Calculated properties

- wolframite-type NiMoO4, -3% (001) biaxial strain: M05 (remark: not the ground state) calculated bandgap 3.6 eV [experiment: unstrained NiMoO4 (P2/c): band gap = 1.7 eV (polycrystal, 295 K, optical reflectance edge)]
- orthorhombic BaSrCaFeO5 (No. 44), P = 2 GPa: DFT (PBEsol) calculated bandgap 0.0 eV
- rhombohedral Pb3SnS4 (No. 166): GW (G₀W₀@r2SCAN) calculated bandgap 0.5 eV
- trigonal BaInGeH (No. 156), using the SrInGeH cell parameters: HSE06 hybrid DFT calculated bandgap 0.9 eV
- Sr2Mg2SiGe (Pmc21): TASK calculated bandgap 0.7 eV
- monoclinic Ge3O4 (No. 14), [001] axis strained uniaxially by -0.75%: HSE06 hybrid DFT calculated bandgap 3.3 eV
- trigonal Hf2TiTe6 (No. 164), -2% (0001) biaxial strain: vdW-DF2 calculated bandgap 0.0 eV
- cubic AlN (No. 216), [001] axis strained uniaxially by +4.5%: GW (G₀W₀@HSE06) calculated bandgap 5.1 eV [experiment: unstrained AlN (zinc blende, F-43m): band gap = 5.34 eV (indirect)]